Gd2Ni7 (R-3m): calculated and measured properties

Volume
- calculated, DFT-r2SCAN: 13.91 Å³/atom
- experiment: 14.26 Å³/atom (diffraction)